fcc NiH: theory against experiment

### Debye temperature
| source | value | notes |
|---|---|---|
| lab | 366 K | - |
| MACE-MPA-0 (machine-learned potential) | 500.5 K | calculated |
| r2SCAN | 551 K | calculated |
| AM05 | 570 K | calculated |
| PET-OMat-S (machine-learned potential) | 499.2 K | calculated |
| PBE | 531.9 K | calculated |
| PBEsol | 569.2 K | calculated |
| PET-OMAD-S (machine-learned potential) | 656.1 K | calculated |

### Lattice constant a
| source | value | notes |
|---|---|---|
| lab | 3.74 Å | NaCl type |
| lab | 3.732 Å | powder, 100 K, X-ray diffraction |
| lab | 3.725 Å | β, fcc |
| PBEsol | 3.67 Å | calculated |
| r2SCAN | 3.681 Å | calculated |
| PBE | 3.722 Å | calculated |

### Formation energy
| source | value | notes |
|---|---|---|
| lab | -4.4 kJ/mol, or -0.0228 eV/atom | formation enthalpy |
| PET-OMat-S (machine-learned potential) | -0.051 eV/atom | calculated |
| BLYP | 0.029 eV/atom | calculated |
| LDA | -0.235 eV/atom | calculated |
| SevenNet-0 (machine-learned potential) | -0.08 eV/atom | calculated |
| PBE | -0.036 eV/atom | calculated |
| MACE-MPA-0 (machine-learned potential) | -0.093 eV/atom | calculated |
| r²SCAN+rVV10 | -0.027 eV/atom | calculated |
| the RPA on formation and cohesion (on PBEsol's orbitals) | 0.07 eV/atom | calculated |
| PBEsol | -0.14 eV/atom | calculated |
| r2SCAN | -0.009 eV/atom | calculated |
| the RPA on formation and cohesion (on PBE's orbitals) | 0.06 eV/atom | calculated |

### Bulk modulus
| source | value | notes |
|---|---|---|
| lab | 191 GPa | gamma2, fcc metal lattice with octahedral H (rocksalt), powder, 300 K, x-ray diffraction equation of state |
| PBE | 197.6 GPa | calculated |
| AM05 | 219.4 GPa | calculated |
| PET-OMat-S (machine-learned potential) | 208.2 GPa | calculated |
| PBEsol | 224 GPa | calculated |
| PET-OMAD-S (machine-learned potential) | 240.3 GPa | calculated |
| MACE-MPA-0 (machine-learned potential) | 190.9 GPa | calculated |
| r2SCAN | 218 GPa | calculated |